DFT results

| crystal | space group | system | method | remark | result | experiment |
|---|---|---|---|---|---|---|
| Ta₂Co | No. 140 | uniaxial strain ε = +0.8% along [001] | GGA-PBEsol | - | strain energy Es 0.925 meV per atom; tension-positive uniaxial stress 2.477 GPa | - |
| NiSiP2 | P-4m2 | +1% biaxial strain in the (001) plane | r²SCAN | - | cell volume per atom 17 Å^3/atom | - |
| Pb₄ZnSeTe₄ | No. 139 | - | GFN1-xTB (tight binding) | without LO-TO splitting | ω_max(Γ) 175 cm^-1 | - |
| MgAl₂SnO₆ | No. 164 | at 3 GPa | HSE06+D3 | - | onset of the high-absorption region (α ≥ 10/μm) 6.443 eV; R(589 nm) 7.157 %; real part of the complex refractive index at 589 nm 1.730; k at 589 nm 0.012; real part of the complex refractive index at 193 nm 1.928; k at 193 nm 0.149 | - |
| YBO₂Se | No. 36 | - | HSE06 | - | theoretical bandgap 3.4 eV | band gap = 3.45 eV (optical) |
| Ruddlesden–Popper Sr₃V₂O₇ | - | at 1.5 GPa | r²SCAN | - | cell volume per atom 12 Å^3/atom | - |
| LaAu₂Li₂ | No. 139 | - | r²SCAN | - | B0 52 GPa | - |
| Ta₃Nb₂CrC₆ | No. 156 | -4.5% axial strain along [11̄00] at fixed cross-section | GGA-PBEsol | - | N(E) within ~0.4 eV of EF 0.399 states/eV per atom; spin polarization near EF 16.25 %; largest atomic spin magnetic moment 1.380 μ_B; strain energy Es 43.57 meV per atom; tension-positive uniaxial stress -30.29 GPa | - |
| HfGe₂ | No. 63 | uniaxial strain ε = -1.5% along [100] | r²SCAN | - | N(E) within ~0.2 eV of EF 0.277 states/eV per atom; strain energy Es 2.111 meV per atom; tension-positive uniaxial stress -2.598 GPa | - |
| C₈H₇BrS₂ | No. 2 | - | DD-r2SCANH | - | theoretical bandgap 3.3 eV | - |
| ZrTiSe₄ | No. 10 | -1% biaxial strain parallel to (001) | r2SCAN+D3(BJ) | - | distance from Zr to its farthest first-shell neighbor 2.669 Å; (001) out-of-plane strain 0.297 % | - |
| Cs₂InBr₅ | No. 123 | - | GGA-PBEsol | - | shear modulus (VRH average) 5.06 GPa; Young's modulus (Voigt–Reuss–Hill average) 13.14 GPa; elastic stiffness constant C11 19.99 GPa; elastic stiffness constant C12 1.80 GPa; elastic stiffness constant C13 5.02 GPa | - |